RPBE run on Si2GeC in P-4m2 finished: density of states within about 0.4 eV of the Fermi level = 0.190 states/eV per atom
r2SCAN+rVV10 run on ordered Sn0.25Ge0.75F2 in C2, No. 5 finished: hole mass (harmonic mean over directions) = 1.960 m_e, energy of mixing from SnF2 and GeF2 in the P41212 structure = -8.191 meV/atom
PET-OMat-S (machine-learned potential) run on RbKSe3 in P1, As substituting for Se (site 2 of 4), 1 in 18 finished: substitution energy = 1.33 eV
PBEsol run on pyrite-type palladium difluoride(001) surface, 7.9 Å thick (remark: doubtful: the cells may differ in a second way, such as a distortion that only some of them made, so their differences needn't come from the stated change) finished: surface energy = -0.12 J/m2
PBEsol run on As2 Ba1 Pd2 in P2/m, No. 10, V_Ba⁰, periodic cell with 30 atoms finished: density of states within about 0.4 eV of the Fermi level = 0.511 states/eV per atom
PBEsol run on CoNiAl2 in P21, (100) surface, 13.7 Å film finished: mean distance to the nearest neighbour = 2.377 Å, distance between the film's outermost nuclei = 12.18 Å, shortest distance between two atoms = 2.324 Å
PBEsol run on shandite-type Rh3Pb2Se2, V_Pb⁰ (6-fold site), periodic cell with 28 atoms finished: mean outward shift of the defect site's first shell of neighbours = 0.219 Å, largest shift of a host atom = 0.240 Å
PBEsol run on ZrSnS4 in Imma finished: lattice constant a = 7.268 Å, lattice constant b = 7.287 Å, lattice constant c = 10.47 Å, density = 4.052 g/cm³, mean distance to the nearest neighbour = 2.549 Å, shortest distance between two atoms = 2.547 Å
PBE run on rutile germanium oxide(101) surface, 7.3 Å thick finished: ionization potential = 7.03 eV
MACE-MPA-0 (machine-learned potential) run on Al4Te2SeS in P3m1, neutral Al vacancy (site 1 of 4), 32-atom cell, from the pure elements (remark: doubtful: it includes the strain energy of another functional's geometry) finished: formation energy = 1.40 eV
LDA run on cubic SrTiO3 in Pm-3m, neutral O interstitial, 40-atom cell finished: largest shift of a host atom = 0.311 Å
LAK run on N5 Nb3 P1 Ta3 in C2, No. 5 (remark: doubtful: it includes the strain energy of another functional's geometry) finished: energy of mixing from TaNbP2 and TaNbN2 in the C2 structure = 169.7 meV/atom
Stillinger-Weber (force field) run on CdHg3Se4 in P-43m finished: bulk modulus = 52 GPa
PBEsol run on NiCu2 in I4/mmm, (001) surface, 5.3 Å film finished: work function = 4.78 eV
rev-vdW-DF2 run on Fe3 Sn1 in Fm-3m, No. 225 finished: density of states within about 0.2 eV of the Fermi level = 0.878 states/eV per atom, mean Fermi velocity = 3.145 10⁵ m/s, spin polarisation near the Fermi level = -31.27 %, largest spin moment on one atom = 2.533 μB [experimental value: Fe3 Sn1 (P63/mmc): ordered moment 2.2 μB (for Fe, saturation magnetisation)]
PBE+D3 run on As2 Ca1 Zn2 in P-3m1, No. 164 finished: calculated smallest direct gap = 0.405 eV
PBEsol run on orthorhombic KCNS finished: calculated smallest direct gap = 3.999 eV
LDA run on KZnBi in P4/nmm, (100) surface, 9.4 Å film finished: work function = 3.27 eV
rev-vdW-DF2 run on ordered GeS0.5Se0.5 in P2_1/m, No. 11, isolated sheet, layer count 1 finished: ionization potential = 4.79 eV [experimental value: GeS0.5Se0.5 (alloy, Pnma): ionisation energy 5.6 eV (XPS)]
PET-MAD-S 1.6 (machine-learned potential) run on Be4 Ga1 Re1 in F-43m, No. 216, Cd_Ga, substituted fraction x = 1/4 finished: substitution energy = 1.76 eV
r2SCAN run on β-Cu2HgI4 in I-42m, (101) surface, 16.2 Å film finished: ionization potential = 5.35 eV
PBE+D3(BJ) run on ordered Hf0.5Zr0.5Se2 in C2/m, No. 12, isolated sheet, 2-layer-thick film finished: ionization potential = 5.46 eV
PBEsol run on iseite (Mn2Mo3O8), Cu_Mn (3-fold site), substituted fraction x = 1/4 (remark: not the ground state; doubtful: this method may have relaxed the cell to another structure than the given one) finished: density of states within about 0.4 eV of the Fermi level = 0.294 states/eV per atom, spin polarisation near the Fermi level = 39.18 %, net spin moment of the cell = 14 μB, largest spin moment on one atom = 4.217 μB
PBE+D3 run on CsICl2 in R-3m, (11-20) surface, 12.0 Å film (remark: doubtful: it includes the strain energy of another functional's geometry) finished: surface energy = 0.15 J/m2
optB88-vdW run on B1 Ga1 P2(11-20) surface in P3m1, No. 156, 5.2 Å thick finished: ionization potential = 5.34 eV
PBEsol run on ordered AlSb0.75P0.25 in P-43m, No. 215 finished: volume = 26.7 Å³/atom
PBE run on ordered Sn0.75Ge0.25O2 in Immm, No. 71, Ta_Sn (site 2 of 2), substituted fraction x = 1/6 finished: substitution energy = -3.43 eV
r2SCAN run on Au1 Ga1(001) surface in Pnma, No. 62, 9.4 Å thick finished: work function = 4.29 eV
r2SCAN run on As2 Be2 Ca1 in P-3m1, No. 164 finished: lattice constant a = 3.879 Å, lattice constant c = 6.798 Å [experimental value: a = 3.876 Å (Guinier powder X-ray diffraction)]
r2SCAN run on ordered Ga0.5Al0.5P0.5As0.5(11-20) surface in P3m1, No. 156, 3.9 Å thick finished: electron affinity = 3.67 eV
optB86b-vdW run on Mo1 Re1 S2 Se2 in C2/m, No. 12 finished: density of states within about 0.4 eV of the Fermi level = 0.404 states/eV per atom
PBE run on zirconium oxide (ZrO2) in P4_2/nmc, No. 137, P_O, substituted fraction x = 1/16 finished: net spin moment of the cell = 1 μB, largest spin moment on one atom = 0.300 μB